DFT results

EAM (force field) run on Co₅Pt₃Ni₂ (P4/mmm, No. 123) (remark: without LO-TO splitting) finished: highest-frequency Γ mode without LO–TO splitting = 299 cm^-1
rigid-ion Morse (force field) run on BaSrSnTiO₆ (Pmmm, No. 47) finished: frequency of the lowest Γ-point optical mode (negative values denote imaginary frequencies) = 102.3 cm^-1
PBE run on PbSi₄C₅ (I4̄, No. 82) finished: calculated min. direct gap = 2.424 eV
r2SCAN run on Ti₃HfCN₃ (R3m, No. 160), (0001) in-plane biaxial strain of +1.5% finished: volume = 10.4 Å3/atom
PET-OMat-S (machine-learned potential) run on TaNbMoP₃ (Amm2, No. 38) finished: G_VRH = 122.5 GPa, VRH-averaged elastic modulus E = 303.9 GPa, Poisson's ratio (Voigt–Reuss–Hill average) = 0.241, longitudinal sound velocity vl (polycrystalline) = 6.596 km s⁻¹, aggregate shear-wave velocity VS = 3.854 km s⁻¹, Debye characteristic temperature from elastic data = 510.0 K
LDA+SOC run on hcp Au (P6₃/mmc, No. 194) finished: mean Fermi velocity ⟨vF⟩ = 11.66 10⁵ m/s
PBE run on thortveitite (Sc2Si2O7) (C2/m), +3% biaxial strain in the (001) plane, other dimensions held finished: hole effective mass mh* harmonically averaged over directions = 2.133 m₀, avg. in-plane stress (+ = tension) = 9.330 GPa
PBE run on rhombohedral KNbO₃ (R3m, No. 160) (remark: without LO-TO splitting) finished: highest-frequency Γ mode without LO–TO splitting = 586 cm^-1; vs observed: highest zone-centre phonon = 600 cm⁻¹ (A1(TO) frequency)
PBE+D3 run on MgZnO2 (C2/m) finished: CBM effective mass = 0.27 m₀
PBE run on GaAl₂As₃ (Cmcm, No. 63), at 6 GPa finished: volume = 21.1 Å3/atom
PBE run on PbZrO₃ (Pm3̄m, No. 221), at 20 GPa finished: calculated min. direct gap = 2.488 eV
PBE run on ZrHfN (Pmn2₁, No. 31) finished: volume = 15.8 Å3/atom